{"formula": "Ti₆PtAs₂", "sg": "P6̄2m", "xc": "r2SCAN meta-GGA", "resistivity ρ at 300 K [μΩ-cm]": 52}
{"formula": "TaAlB", "sg": "Cmcm", "case": "same cell size and shape as MoAlB", "xc": "DFT (PBEsol)", "resistivity ρ at 300 K [μΩ-cm]": 14}
{"formula": "Sr₂HfAlO₆", "sg": "Fm3̄m", "xc": "r2SCAN meta-GGA", "resistivity ρ at 300 K [μΩ-cm]": 33}
{"formula": "TaW₄Mo", "sg": "P3̄m1", "xc": "DFT (PBEsol)", "resistivity ρ at 300 K [μΩ-cm]": 4}
{"formula": "TiTaZnC", "sg": "R3m", "xc": "DFT (PBEsol)", "resistivity ρ at 300 K [μΩ-cm]": 42}
{"formula": "RuAl₅", "sg": "P3̄m1", "xc": "r2SCAN meta-GGA", "resistivity ρ at 300 K [μΩ-cm]": 5}
{"formula": "RuNi", "sg": "P4/nmm", "xc": "r2SCAN meta-GGA", "resistivity ρ at 300 K [μΩ-cm]": 11}
{"formula": "YNi₂B₂C", "sg": "I4/mmm", "case": "(100) biaxial strain, ε = +1.2%", "xc": "DFT (PBEsol)", "resistivity ρ at 300 K [μΩ-cm]": 32, "measured": "unstrained YNi2B2C (I4/mmm): resistivity 50 μΩ cm (polycrystal, 300 K, four-probe)"}
{"formula": "PdAs₂", "sg": "Pnnm", "xc": "r2SCAN meta-GGA", "resistivity ρ at 300 K [μΩ-cm]": 18}
{"formula": "Mg₂ScAg", "sg": "P4mm", "xc": "DFT (PBEsol)", "resistivity ρ at 300 K [μΩ-cm]": 16}
{"formula": "YZr₂Ni", "sg": "P4mm", "xc": "r2SCAN meta-GGA", "resistivity ρ at 300 K [μΩ-cm]": 46}
{"formula": "Y4AsS3", "sg": "I4/mmm", "xc": "r2SCAN meta-GGA", "resistivity ρ at 300 K [μΩ-cm]": 22}
{"formula": "W₃Ta", "sg": "Ama2", "xc": "DFT (PBEsol)", "resistivity ρ at 300 K [μΩ-cm]": 31}
{"formula": "Hf₄AlC₂Te", "sg": "P6̄m2", "xc": "r2SCAN meta-GGA", "resistivity ρ at 300 K [μΩ-cm]": 21}
{"formula": "YIn3", "sg": "P63/mmc", "xc": "DFT (PBEsol)", "resistivity ρ at 300 K [μΩ-cm]": 33, "measured": "YIn3 (Pm-3m): resistivity 8 μΩ cm (single crystal, 295 K, four-wire resistance)"}
{"formula": "BaMg₂AgGa", "sg": "I4mm", "case": "same cell size and shape as BaMg₂InGa", "xc": "r2SCAN meta-GGA", "resistivity ρ at 300 K [μΩ-cm]": 58}